Computed values

Heusler Pd2TiSn (Fm-3m) by HSEsol -> a-axis lattice constant 6.349 Å [measured: a = 6.335 Å (cubic MnCu2Al-type full Heusler, 300 K, powder XRD)]
Zr₂InC MAX phase by PBE+D3 -> a-axis lattice constant 3.333 Å, length of lattice vector c 14.928 Å [measured: a = 3.34, c = 14.91 Å (MAX phase)]
filled skutterudite PrRu₄P₁₂ by PBE0 -> volume 15.2 Å³/atom
calciotantite (CaTa₄O₁₁) by HSEsol -> E_f -3.13 eV atom⁻¹
tetragonal BiOI (P4/nmm) by r²SCAN+D3 -> a-axis lattice constant 3.990 Å, length of lattice vector c 9.282 Å [measured: a = 3.984, c = 9.128 Å (tetragonal)]
La₁₀OSe₁₄ (I4₁/acd), cell and ions relaxed in r2SCAN+rVV10 by r²SCAN0 -> calculated minimum direct band gap 3.25 eV
cubanite (CuFe₂S₃) by r²SCAN -> spin moment of iron 3.25 μ_B [measured: ordered moment 3.2 μB (for Fe, roughly)]
SmNbO₄ (C2/c) by r²SCAN -> high-frequency dielectric constant 4.45
MnP-type IrSi by LAK -> E_f -0.71 eV atom⁻¹ [measured: formation enthalpy -134 kJ/mol (298 K)]
NaIn(TeO₃)₂ (Pbca) by HSE06+D3 -> calculated band gap E_g 4.38 eV
antiferroelectric orthorhombic PbHfO₃ by r²SCAN+D4 -> a-axis lattice constant 5.852 Å, unit cell dimension b 11.714 Å, length of lattice vector c 8.171 Å [measured: a = 5.856, b = 11.729, c = 8.212 Å (100 K, diffraction, on the paper's own axes)]
CsTi₃Bi₅ (P6/mmm) by r²SCAN+rVV10 -> a-axis lattice constant 5.782 Å, length of lattice vector c 9.396 Å
C-type Y₂O₃, using the r²SCAN-relaxed structure by HISS -> calculated minimum direct band gap 6.46 eV [measured: band gap 5.6 eV (approximate)]
NbBr₅ (P1̄) by AM05 (remark: it relaxed far from the starting structure) -> a-axis lattice constant 10.852 Å, unit cell dimension b 11.328 Å, length of lattice vector c 14.140 Å, interaxial angle alpha 112.49 deg, beta 91.28 deg, γ 117.45 deg
eta-TiNi₃ (P6₃/mmc) by optB88-vdW -> E_f -0.51 eV atom⁻¹ [measured: formation enthalpy -140 kJ/mol (D024)]
Ni₃S₂ (R32) by OFR2 -> volume 13.0 Å³/atom [measured: volume 13.60 Å³/atom (diffraction)]